DFT results

According to DFT (r2SCAN), yavapaiite-type BaHfP2O8 (-1.5% [001] uniaxial strain) has a calculated E_g of 5.6 eV. According to r2SCAN+D4, Ga4AlAs3Sb2 [R3m] (ε_biax = +1.2% in the (10-10) plane) has a calculated E_g of 0.0 eV. According to hybrid DFT (HSE06), Y2Ag2Te3Se [Cm] has a calculated E_g of 1.3 eV. According to HISS, Sb2CrO2S3 [I4/mmm] has a calculated E_g of 0.0 eV. According to r2SCAN+D3(BJ), wolframite-type GaTaO4 [P2/c] (-0.5% uniaxial strain along [100]) has a calculated E_g of 4.1 eV. Measurements on unstrained GaTaO4 (P2/c) find a band gap of 4.61 eV (powder, diffuse reflectance). At the hybrid DFT (HSE06) level, Cu2ZnSnSeTe3 [Cm] (ε_biax = +2% in the (001) plane) (remark: doubtful) shows a calculated E_g of 0.5 eV. At the vdW-DF-cx level, Ba2Ga2TaNbO10 [P-1] shows a calculated E_g of 3.1 eV. At the hybrid DFT (HSE06) level, In4LaCd [P4/mmm] shows a calculated E_g of 0.0 eV. According to DFT (LDA), Na2SrGeI6 [R3] has a calculated E_g of 2.9 eV. According to optB86b-vdW, Sn3Si4Ge2C3 [Cm] has a calculated E_g of 0.0 eV. At the HISS level, L12 VRh3 (+2.4% [001] uniaxial strain) shows a calculated E_g of 0.0 eV. According to HSE03, HfMoSi2C4 [P3m1] (+1% biaxial strain in the (0001) plane) has a calculated E_g of 0.0 eV. According to rVV10, MgPb2I6 [C2/m] has a calculated E_g of 2.3 eV. According to hybrid DFT (HSE06), TiWMoSi6 [Fmm2] has a calculated E_g of 0.0 eV. At the DD-r2SCANH level, Mg4TaNbN6 [C2] shows a calculated E_g of 2.1 eV. At the r2SCANh level, LaAs2 (lanthanum diarsenide) [P21/c] shows a calculated E_g of 0.6 eV. At the mBEEF level, Hf3TaN4 [P4/mmm] shows a calculated E_g of 0.0 eV. At the hybrid DFT (HSE06) level, ordered Sn0.125Si0.875 [Amm2] (+1.5% [001] uniaxial strain) shows a calculated E_g of 0.7 eV. At the DFT (r2SCAN) level, Mn2AsPSe8 [P-1] shows a calculated E_g of 0.0 eV. According to r2SCAN+rVV10, TlCdFI2 [P21/m] (remark: doubtful: it relaxed to a cell whose proportions differ from the given one's by over 8%) has a calculated E_g of 3.0 eV. At the r2SCAN+D4 level, Ba2HgO2Br2 [C2/m] (+2.4% uniaxial strain along [001], other dimensions held) shows a calculated E_g of 3.9 eV. According to hybrid DFT (HSE06), MgCdZnSe3 [Imm2] has a calculated E_g of 2.3 eV. According to hybrid DFT (HSE06), ordered Si1.5Ge0.5C3 [Cm] ((100) plane strained biaxially by +1.5%, remaining dimensions unchanged) has a calculated E_g of 1.5 eV. According to hybrid DFT (HSE06), CuBaF3 [Pm-3m] has a calculated E_g of 1.7 eV. According to PBE0, zinc-blende indium(III) nitride has a calculated E_g of 1.1 eV. Measurements on InN (F-43m) find a band gap of 0.61 eV (zincblende, direct). According to MS2, AgAl [P4/nmm] has a calculated E_g of 0.0 eV. According to HISS, Ta4Au [I4/m] (ε_biax = +1% in the (110) plane) has a calculated E_g of 0.0 eV. At the hybrid DFT (HSE06) level, PtCu2Al2 [Cm] shows a calculated E_g of 0.0 eV. At the DFT (LDA) level, Sn3O4 (tritin tetroxide) [P21/c] (-1% [001] uniaxial strain) shows a calculated E_g of 1.7 eV. As measured, Sn3O4 (P21/c) has a band gap of 2.61 eV (nanostructure, diffuse reflectance). According to r2SCAN+D3(BJ), LaInO3 (lanthanum indate) [R-3c] has a calculated E_g of 3.7 eV. At the DFT (PBEsol) level, LiS (lithium persulfide) [P-1] shows a calculated E_g of 1.5 eV. According to hybrid DFT (HSE06), ordered HgS0.5Se0.5 [Pmn21] has a calculated E_g of 0.0 eV.